Q: What does r²SCAN, quasi-harmonic to first order give for ordered Hf0.5Zr0.5Cu [P4mm]?
A: The r²SCAN orientation-averaged coefficient of linear thermal expansion at 300 K is 9.9 ppm/K, the average linear thermal expansion coefficient from 300 to 1000 K calculated with r2SCAN is 10.3 ppm/K, the average Grüneisen parameter at 300 K (r2SCAN) is 1.58 and the α_V B_T (300 K, r²SCAN) is 3.75 MPa/K.

Q: What does r²SCAN, quasi-harmonic to first order give for PaNiC2 [P4/nmm]?
A: The r²SCAN orientation-averaged coefficient of linear thermal expansion at 300 K is 7.8 ppm/K, the average linear thermal expansion coefficient from 300 to 1000 K calculated with r2SCAN is 8.8 ppm/K, the average Grüneisen parameter at 300 K (r2SCAN) is 1.94 and the α_V B_T (300 K, r²SCAN) is 5.48 MPa/K.

Task: estimate the r²SCAN, quasi-harmonic to first order result for ScSbO4 [P2/c].
Answer: r²SCAN orientation-averaged coefficient of linear thermal expansion at 300 K 4.5 ppm/K, average linear thermal expansion coefficient from 300 to 1000 K calculated with r2SCAN 5.9 ppm/K, average Grüneisen parameter at 300 K (r2SCAN) 0.92 and α_V B_T (300 K, r²SCAN) 2.39 MPa/K

Q: What does r²SCAN, quasi-harmonic to first order give for Al2 Dy2 Ni1 O11 Sr4 [C2/m]?
A: The r²SCAN orientation-averaged coefficient of linear thermal expansion at 300 K is 10.6 ppm/K, the average linear thermal expansion coefficient from 300 to 1000 K calculated with r2SCAN is 12.0 ppm/K, the average Grüneisen parameter at 300 K (r2SCAN) is 1.71, the α_V B_T (300 K, r²SCAN) is 4.48 MPa/K, the r2SCAN a-axis CTE at 300 K is 12.0 ppm/K and the α_b (300 K, r2SCAN) is 10.9 ppm/K.

In experiments on Ga1 Gd3 O6 (Cmc21), the linear thermal expansion coefficient is 9.76 10⁻⁶/K (polycrystal, 298 to 1273 K, high-temperature X-ray diffraction).
Q: What does r²SCAN, quasi-harmonic to first order give for Ga1 Gd3 O6 [Cmc21]?
A: The r²SCAN orientation-averaged coefficient of linear thermal expansion at 300 K is 8.6 ppm/K, the average linear thermal expansion coefficient from 300 to 1000 K calculated with r2SCAN is 9.7 ppm/K, the average Grüneisen parameter at 300 K (r2SCAN) is 1.51 and the α_V B_T (300 K, r²SCAN) is 3.63 MPa/K.

Q: What does r²SCAN+rVV10, quasi-harmonic to first order give for 2H-WS2 [P63/mmc]?
A: The r²SCAN orientation-averaged coefficient of linear thermal expansion at 300 K is 6.9 ppm/K, the average linear thermal expansion coefficient from 300 to 1000 K calculated with r2SCAN is 7.5 ppm/K, the average Grüneisen parameter at 300 K (r2SCAN) is 0.43, the α_V B_T (300 K, r²SCAN) is 0.82 MPa/K, the r2SCAN a-axis CTE at 300 K is 5.6 ppm/K and the α_b (300 K, r2SCAN) is 5.6 ppm/K.

Task: estimate the r²SCAN, quasi-harmonic to first order result for Al5 Mn7 Ni4 [P4mm].
Answer: r²SCAN orientation-averaged coefficient of linear thermal expansion at 300 K 17.6 ppm/K, average linear thermal expansion coefficient from 300 to 1000 K calculated with r2SCAN 19.4 ppm/K, average Grüneisen parameter at 300 K (r2SCAN) 1.63 and α_V B_T (300 K, r²SCAN) 4.80 MPa/K

Q: What does r²SCAN, quasi-harmonic to first order give for O8 Sn3 Zr1 [P2/m]?
A: The r²SCAN orientation-averaged coefficient of linear thermal expansion at 300 K is 3.3 ppm/K, the average linear thermal expansion coefficient from 300 to 1000 K calculated with r2SCAN is 4.6 ppm/K, the average Grüneisen parameter at 300 K (r2SCAN) is 0.80 and the α_V B_T (300 K, r²SCAN) is 2.00 MPa/K.

Task: estimate the r²SCAN, quasi-harmonic to first order result for MnNiAl2 [P4/mmm].
Answer: r²SCAN orientation-averaged coefficient of linear thermal expansion at 300 K 14.3 ppm/K, average linear thermal expansion coefficient from 300 to 1000 K calculated with r2SCAN 15.4 ppm/K, average Grüneisen parameter at 300 K (r2SCAN) 1.62 and α_V B_T (300 K, r²SCAN) 4.74 MPa/K

Task: estimate the r²SCAN, quasi-harmonic to first order result for GaTi3N2 [P63/mmc].
Answer: r²SCAN orientation-averaged coefficient of linear thermal expansion at 300 K 8.0 ppm/K, average linear thermal expansion coefficient from 300 to 1000 K calculated with r2SCAN 9.3 ppm/K, average Grüneisen parameter at 300 K (r2SCAN) 1.62 and α_V B_T (300 K, r²SCAN) 4.56 MPa/K

Task: estimate the r²SCAN, quasi-harmonic to first order result for RbKLiFeF6 [F-43m].
Answer: r²SCAN orientation-averaged coefficient of linear thermal expansion at 300 K 35.7 ppm/K, average Grüneisen parameter at 300 K (r2SCAN) 1.90 and α_V B_T (300 K, r²SCAN) 5.18 MPa/K

Task: estimate the r²SCAN, quasi-harmonic to first order result for MgHf(BO3)2 [R-3].
Answer: r²SCAN orientation-averaged coefficient of linear thermal expansion at 300 K 6.6 ppm/K, average linear thermal expansion coefficient from 300 to 1000 K calculated with r2SCAN 8.1 ppm/K, average Grüneisen parameter at 300 K (r2SCAN) 1.06, α_V B_T (300 K, r²SCAN) 2.79 MPa/K, r2SCAN a-axis CTE at 300 K 3.1 ppm/K and α_b (300 K, r2SCAN) 3.1 ppm/K

Q: What does r²SCAN, quasi-harmonic to first order give for HfGeO4 [I41/amd]?
A: The r²SCAN orientation-averaged coefficient of linear thermal expansion at 300 K is 2.8 ppm/K, the average linear thermal expansion coefficient from 300 to 1000 K calculated with r2SCAN is 3.8 ppm/K, the average Grüneisen parameter at 300 K (r2SCAN) is 0.69 and the α_V B_T (300 K, r²SCAN) is 1.78 MPa/K.

Task: estimate the r²SCAN, quasi-harmonic to first order result for CuB2O4 [I-42d].
Answer: r²SCAN orientation-averaged coefficient of linear thermal expansion at 300 K 3.5 ppm/K, average linear thermal expansion coefficient from 300 to 1000 K calculated with r2SCAN 5.6 ppm/K, average Grüneisen parameter at 300 K (r2SCAN) 0.77 and α_V B_T (300 K, r²SCAN) 1.90 MPa/K

Task: estimate the r²SCAN+rVV10, quasi-harmonic to first order result for Al1 Li1 P2 S6 [P-31c].
Answer: r²SCAN orientation-averaged coefficient of linear thermal expansion at 300 K 15.6 ppm/K, average Grüneisen parameter at 300 K (r2SCAN) 0.62, α_V B_T (300 K, r²SCAN) 1.08 MPa/K, r2SCAN a-axis CTE at 300 K 12.5 ppm/K, α_b (300 K, r2SCAN) 12.5 ppm/K and thermal expansion coefficient along the c axis at 300 K calculated with r2SCAN 21.9 ppm/K

Q: What does r²SCAN, quasi-harmonic to first order give for PKU-5 (Al4B6O15)?
A: The r²SCAN orientation-averaged coefficient of linear thermal expansion at 300 K is 4.0 ppm/K, the average linear thermal expansion coefficient from 300 to 1000 K calculated with r2SCAN is 5.8 ppm/K, the average Grüneisen parameter at 300 K (r2SCAN) is 0.54 and the α_V B_T (300 K, r²SCAN) is 1.22 MPa/K.

Task: estimate the r²SCAN, quasi-harmonic to first order result for Bi2 Cs4 Mg1 [P21/c].
Answer: r²SCAN orientation-averaged coefficient of linear thermal expansion at 300 K 33.3 ppm/K, average Grüneisen parameter at 300 K (r2SCAN) 1.25 and α_V B_T (300 K, r²SCAN) 0.94 MPa/K

Q: What does r²SCAN, quasi-harmonic to first order give for Y2HfO5 [Cmcm]?
A: The r²SCAN orientation-averaged coefficient of linear thermal expansion at 300 K is 4.2 ppm/K, the average linear thermal expansion coefficient from 300 to 1000 K calculated with r2SCAN is 5.3 ppm/K, the average Grüneisen parameter at 300 K (r2SCAN) is 0.90 and the α_V B_T (300 K, r²SCAN) is 1.89 MPa/K.

Experimentally, ScB2 (P6/mmm) has a linear thermal expansion coefficient of 7.1 10⁻⁶/K (293 to 873 K, average over directions).
Task: estimate the r²SCAN, quasi-harmonic to first order result for AlB2-type ScB2.
Answer: r²SCAN orientation-averaged coefficient of linear thermal expansion at 300 K 6.0 ppm/K, average linear thermal expansion coefficient from 300 to 1000 K calculated with r2SCAN 8.1 ppm/K, average Grüneisen parameter at 300 K (r2SCAN) 1.27 and α_V B_T (300 K, r²SCAN) 3.41 MPa/K

In experiments on Lu2Si2O7 (C2/m), the linear thermal expansion coefficient is 5.4 10⁻⁶/K (polycrystal, 295 to 1523 K, dilatometry up to 1250 °C).
Q: What does r²SCAN, quasi-harmonic to first order give for thortveitite-type Lu2Si2O7?
A: The r²SCAN orientation-averaged coefficient of linear thermal expansion at 300 K is 2.0 ppm/K, the average linear thermal expansion coefficient from 300 to 1000 K calculated with r2SCAN is 3.1 ppm/K, the average Grüneisen parameter at 300 K (r2SCAN) is 0.41 and the α_V B_T (300 K, r²SCAN) is 0.92 MPa/K.

Q: What does r²SCAN, quasi-harmonic to first order give for Be2 Ge1 O4 [I-4]?
A: The r²SCAN orientation-averaged coefficient of linear thermal expansion at 300 K is 4.0 ppm/K, the average linear thermal expansion coefficient from 300 to 1000 K calculated with r2SCAN is 6.6 ppm/K, the average Grüneisen parameter at 300 K (r2SCAN) is 0.64 and the α_V B_T (300 K, r²SCAN) is 1.70 MPa/K.

Task: estimate the r²SCAN, quasi-harmonic to first order result for Ge1 Mg2 O4 [I-42d].
Answer: r²SCAN orientation-averaged coefficient of linear thermal expansion at 300 K 1.3 ppm/K, average linear thermal expansion coefficient from 300 to 1000 K calculated with r2SCAN 3.0 ppm/K, average Grüneisen parameter at 300 K (r2SCAN) 0.17 and α_V B_T (300 K, r²SCAN) 0.40 MPa/K

Q: What does r²SCAN, quasi-harmonic to first order give for Mn1 Ni1 Zn1 [Cmcm]?
A: The r²SCAN orientation-averaged coefficient of linear thermal expansion at 300 K is 14.8 ppm/K, the average linear thermal expansion coefficient from 300 to 1000 K calculated with r2SCAN is 15.5 ppm/K, the average Grüneisen parameter at 300 K (r2SCAN) is 1.85 and the α_V B_T (300 K, r²SCAN) is 5.78 MPa/K.

As measured, Sc2Si2O7 (C2/m) has a linear thermal expansion coefficient of 5.37 10⁻⁶/K (ceramic, 298 to 1723 K).
Task: estimate the r²SCAN, quasi-harmonic to first order result for thortveitite (Sc2Si2O7) [C2/m].
Answer: r²SCAN orientation-averaged coefficient of linear thermal expansion at 300 K 2.6 ppm/K, average linear thermal expansion coefficient from 300 to 1000 K calculated with r2SCAN 4.0 ppm/K, average Grüneisen parameter at 300 K (r2SCAN) 0.55 and α_V B_T (300 K, r²SCAN) 1.31 MPa/K